LiTaO3 [Cmcm] by SevenNet-l3i5+D3(BJ) (machine-learned potential) -> E_f -2.6 eV per atom; vs experiment: LiTaO3 (rhombohedral, R3c): formation enthalpy -1416 kJ/mol (powder, 298 K, oxide melt solution calorimetry with thermochemical cycle)
Sr2Zr2Ni3O8 [I4/mmm] by PBEsol -> E_f -2.0 eV per atom
NaInCl4 [R-3m] by PBE -> E_f -1.2 eV per atom
La3AgGeS7 [P6_3] by PBE -> E_f -1.5 eV per atom
Ba2ScTaO6 [P4/mmm], P4/mmm order with 67% unlike pairs by PBE (remark: doubtful: it includes the strain energy of another functional's geometry) -> E_f -3.2 eV per atom
TaMoTe4 [P-6m2] by PBE (remark: doubtful: it includes the strain energy of another functional's geometry) -> E_f -0.3 eV per atom
ZrSiO4 [P2_1] by PBE -> E_f -3.0 eV per atom; vs experiment: ZrSiO4 (I41/amd): formation enthalpy -2024 kJ/mol (298 K, NIST-JANAF thermochemical tables)
NbSeTe [P-6m2], P-6m2 ordered phase, 35% dissimilar pairs by PBE+D3(BJ) -> E_f -0.6 eV per atom
Ca3Au8 [Im-3m] by SCAN (remark: doubtful: it includes the strain energy of another functional's geometry) -> E_f -0.6 eV per atom
WCu [R-3m] by LDA -> E_f 0.4 eV per atom
ordered Ba0.5Sr0.5Ti0.5Zr0.5O3 [F-43m] by r2SCAN (remark: doubtful: it includes the strain energy of another functional's geometry) -> E_f -3.5 eV per atom
AuBi [P3m1] by revTPSS (remark: doubtful: it includes the strain energy of another functional's geometry) -> E_f 0.2 eV per atom
CeZr [R-3m] by LDA (remark: doubtful: it includes the strain energy of another functional's geometry) -> E_f 0.2 eV per atom
Pd6Ge2Si [P-6] by PET-OMAD-S (machine-learned potential) -> E_f -0.6 eV per atom
AlPS4 [I222] by LDA (remark: doubtful: it relaxed to a cell whose proportions differ from the given one's by over 8%) -> E_f -0.7 eV per atom
LaSc2N3 [P-3m1] by r2SCAN (remark: doubtful: it includes the strain energy of another functional's geometry) -> E_f -1.8 eV per atom
YAlO3 [R3] by PBE (remark: doubtful: it includes the strain energy of another functional's geometry) -> E_f -3.1 eV per atom; vs experiment: YAlO3 (perovskite, Pnma): formation enthalpy -1813.4 kJ/mol (298 K)
ordered Hf0.5Zr0.25Ti0.25O2 [I-42m] by PBE -> E_f -3.4 eV per atom
HfTaO4 [P-4m2] by PBEsol -> E_f -3.0 eV per atom
LiZnH2 [P4/mmm] by WC (remark: doubtful: it includes the strain energy of another functional's geometry) -> E_f 0.0 eV per atom
Al3Ga3WO12 [R3] by revTPSS -> E_f -2.3 eV per atom
Sn3Si2C [I-4m2] by SevenNet-l3i5 (machine-learned potential) -> E_f 0.5 eV per atom
Lu3Sm2Fe19B6 [P6/mmm] by PBE -> E_f -0.3 eV per atom
Pb3Ge2Sn [P3m1] by PBE -> E_f 0.2 eV per atom
ordered Ge2.5Si0.5N4 [Pm] by PBE -> E_f -0.2 eV per atom
Hf2Zr5N7 [C2/m], C2/m ordered phase, 38% dissimilar pairs by PBEsol -> E_f -2.0 eV per atom
ordered Ga0.5In0.5N [P4/nmm] by AM05 (remark: doubtful: it includes the strain energy of another functional's geometry) -> E_f 0.0 eV per atom
Si7Ge4Sn3 [Cm] by MS2 (remark: doubtful: it includes the strain energy of another functional's geometry) -> E_f 0.1 eV per atom
MgSn2ZnO4 [P4mm] by PBE+D3(BJ) -> E_f -1.6 eV per atom
RuNi3Si8 [C2/m] by PET-OMat-S (machine-learned potential) -> E_f -0.4 eV per atom
51R-SiC by PBE (remark: doubtful: it includes the strain energy of another functional's geometry) -> E_f -0.3 eV per atom; vs experiment: SiC (β, cubic, F-43m): formation enthalpy -65.3 kJ/mol (298 K)
Ru5Ir3Ag2 [Cmmm] by PBE -> E_f 0.4 eV per atom